First-principles data

[PBEsol] PdNiIn2 (P4/mmm): intrinsic resistivity at 300 K = 10 μΩ cm
[SCAN] CsCl-type RhIn (Pm-3m): cell volume per atom = 16 Å3/atom; vs experiment: volume 16.32 Å³/atom (diffraction)
[PBEsol] SrPbAlTaO6 (F-43m): cell volume per atom = 12 Å3/atom
[r2SCAN+SOC] Hf2N (Pnnm): ΔEf = -1.4 eV per atom